First-principles data

We ran GGA-PBEsol on rock-salt ZrC (space group Fm-3m) (at 4 GPa) and found that its lattice parameter a is 4.644 angstrom, its crystal density is 6.847 g/cm³, its average distance from each atom to its closest neighbor is 2.322 angstrom, its distance from carbon to the closest atom in its first coordination shell is 2.322 angstrom, its longest C–X distance (X = first-shell neighbor) is 2.322 angstrom and its relative change in volume ΔV/V<sub>0</sub> is -1.620 %. In experiments on ZrC (Fm-3m) at ambient pressure, a = 4.696 Å (polycrystal, 97.3% dense, XRD with Si internal standard). In experiments on ZrC (fcc, Fm-3m) at ambient pressure, the density is 6.7 g/cm³. When LiBGeO<sub>4</sub> (space group I-4) is calculated with GGA-PBEsol, the lattice parameter a is 4.513 angstrom, the unit-cell edge length c is 6.900 angstrom, the crystal density is 3.649 g/cm³, the average distance from each atom to its closest neighbor is 1.591 angstrom, the distance from boron to the closest atom in its first coordination shell is 1.477 angstrom and the longest B–X distance (X = first-shell neighbor) is 1.477 angstrom. Experiment gives LiBGeO4 (I-4) a = 4.502, c = 6.901 Å (diffraction). We ran GGA-PBEsol on rock-salt SrS (space group Fm-3m) (+4.5% biaxial strain in the (111) plane) and found that its lattice parameter a is 6.076 angstrom, its crystal density is 3.559 g/cm³, its average distance from each atom to its closest neighbor is 3.038 angstrom, its distance from sulfur to the closest atom in its first coordination shell is 3.038 angstrom, its longest S–X distance (X = first-shell neighbor) is 3.038 angstrom and its strain along the (111) plane normal is -3.790 %. Measurements on unstrained SrS (Fm-3m) find a = 6.02 Å. Measurements on unstrained SrS (cubic, Fm-3m) find a density of 3.67 g/cm³ (theoretical density). When rutile RuO<sub>2</sub> (P = 3 GPa) is calculated with GGA-PBEsol, the lattice parameter a is 4.447 angstrom, the unit-cell edge length c is 3.086 angstrom, the crystal density is 7.242 g/cm³, the average distance from each atom to its closest neighbor is 1.925 angstrom, the distance from oxygen to the closest atom in its first coordination shell is 1.925 angstrom and the longest O–X distance (X = first-shell neighbor) is 1.967 angstrom. Experiment gives RuO2 (P42/mnm) at ambient pressure a = 4.491, c = 3.107 Å (295 K, powder X-ray diffraction). Experiment gives RuO2 (tetragonal, P42/mnm) at ambient pressure a density of 6.97 g/cm³ (relative density). When BeZnSeTe (space group P3m1) (-0.75% isotropic strain within the (0001) plane) is calculated with GGA-PBEsol, the lattice parameter a is 3.936 angstrom, the unit-cell edge length c is 6.548 angstrom, the crystal density is 5.310 g/cm³, the average distance from each atom to its closest neighbor is 2.326 angstrom, the distance from beryllium to the closest atom in its first coordination shell is 2.222 angstrom and the longest Be–X distance (X = first-shell neighbor) is 2.423 angstrom. When ordered Mg<sub>0.5</sub>Zn<sub>0.5</sub>Se (space group P3m1) is calculated with GGA-PBEsol, the lattice parameter a is 4.085 angstrom, the unit-cell edge length c is 6.712 angstrom, the crystal density is 4.238 g/cm³, the average distance from each atom to its closest neighbor is 2.475 angstrom, the distance from zinc to the closest atom in its first coordination shell is 2.443 angstrom and the longest Zn–X distance (X = first-shell neighbor) is 2.483 angstrom. We ran GGA-PBEsol on CaNi<sub>2</sub>Si<sub>2</sub> (space group I4/mmm) and found that its lattice parameter a is 3.942 angstrom, its unit-cell edge length c is 9.583 angstrom, its crystal density is 4.764 g/cm³ and its average distance from each atom to its closest neighbor is 2.436 angstrom. As measured, CaNi2Si2 (I4/mmm) has a = 3.987, c = 9.672 Å (diffraction). When hexagonal diamond Si (P = 4 GPa) is calculated with GGA-PBEsol, the lattice parameter a is 3.776 angstrom, the unit-cell edge length c is 6.245 angstrom, the crystal density is 2.419 g/cm³, the average distance from each atom to its closest neighbor is 2.318 angstrom, the distance from silicon to the closest atom in its first coordination shell is 2.318 angstrom and the longest Si–X distance (X = first-shell neighbor) is 2.334 angstrom. Experimentally, Si (Si(IV), hexagonal hP4, P63/mmc) at ambient pressure has a = 3.8, c = 6.28 Å (293 K, metastable phase). Experimentally, Si (diamond, Fd-3m) at ambient pressure has a density of 2.329 g/cm³ (300 K). When NaCl (P = 2 GPa) is calculated with GGA-PBEsol, the lattice parameter a is 5.478 angstrom, the crystal density is 2.362 g/cm³, the average distance from each atom to its closest neighbor is 2.739 angstrom, the distance from sodium to the closest atom in its first coordination shell is 2.739 angstrom, the longest Na–X distance (X = first-shell neighbor) is 2.739 angstrom and the relative change in volume ΔV/V<sub>0</sub> is -6.334 %. Experiment gives NaCl (cubic, Fm-3m) at ambient pressure a = 5.64 Å. Experiment gives NaCl (halite, Fm-3m) at ambient pressure a density of 2.17 g/cm³ (from specific gravity). When KO<sub>3</sub>Br (space group R3m) (P = 1.5 GPa) is calculated with r²SCAN, the lattice parameter a is 5.892 angstrom, the crystal density is 3.492 g/cm³, the average distance from each atom to its closest neighbor is 1.912 angstrom, the distance from potassium to the closest atom in its first coordination shell is 2.869 angstrom, the longest K–X distance (X = first-shell neighbor) is 2.990 angstrom and the relative change in volume ΔV/V<sub>0</sub> is -5.381 %. In the lab, KO3Br (R3m) at ambient pressure shows a = 6.01, c = 8.162 Å (295 K, powder X-ray diffraction). In the lab, KO3Br (rhombohedral, R3m) at ambient pressure shows a density of 3.32 g/cm³ (single crystal). We ran GGA-PBEsol on ordered Sc<sub>0.5</sub>In<sub>0.5</sub>N (space group R-3m) and found that its lattice parameter a is 3.250 angstrom, its unit-cell edge length c is 15.56 angstrom, its crystal density is 6.575 g/cm³, its average distance from each atom to its closest neighbor is 2.261 angstrom, its distance from nitrogen to the closest atom in its first coordination shell is 2.241 angstrom and its longest N–X distance (X = first-shell neighbor) is 2.321 angstrom. When LaIn<sub>3</sub> (space group Pm-3m) is calculated with GGA-PBEsol, the lattice parameter a is 4.706 angstrom, the crystal density is 7.703 g/cm³, the average distance from each atom to its closest neighbor is 3.327 angstrom, the distance from indium to the closest atom in its first coordination shell is 3.327 angstrom and the longest In–X distance (X = first-shell neighbor) is 3.327 angstrom. Experimentally, LaIn3 (Pm-3m) has a = 4.739 Å. We ran GGA-PBEsol on LiNi<sub>2</sub>Sn (space group Fm-3m) and found that its lattice parameter a is 5.919 angstrom, its crystal density is 7.785 g/cm³ and its average distance from each atom to its closest neighbor is 2.563 angstrom. In experiments on it, a = 5.963 Å (diffraction). We ran GGA-PBEsol on B1 KI and found that its lattice parameter a is 7.014 angstrom, its crystal density is 3.195 g/cm³ and its average distance from each atom to its closest neighbor is 3.507 angstrom. In the lab, KI (Fm-3m) shows a = 7.07 Å and a density of 3.13 g/cm³ (B1). When face-centered cubic Sr is calculated with GGA-PBEsol, the lattice parameter a is 5.921 angstrom, the crystal density is 2.803 g/cm³ and the average distance from each atom to its closest neighbor is 4.187 angstrom. Experimentally, it has a = 6.085 Å (α, cF4) and a density of 2.6 g/cm³ (α, 300 K). When InAlP2 (space group P-4m2) (+0.8% uniaxial strain along [110]) is calculated with GGA-PBEsol, the lattice parameter a is 4.019 angstrom, the unit-cell edge length c is 5.649 angstrom, the crystal density is 3.709 g/cm³, the average distance from each atom to its closest neighbor is 2.422 angstrom, the distance from phosphorus to the closest atom in its first coordination shell is 2.386 angstrom and the longest P–X distance (X = first-shell neighbor) is 2.530 angstrom.